First-principles data

Within HSE06 hybrid DFT, 2H-WSe2 (biaxial ε_∥ = -2%, (0001) plane) (remark: doubtful: the step to a band edge, which was taken from another method's bands, may not hold here) is found to have a computed VBM–CBM gap of 1.4 eV. In the lab, unstrained WSe2 (2H, P63/mmc) shows a band gap of 1.3 eV (time-resolved ARPES).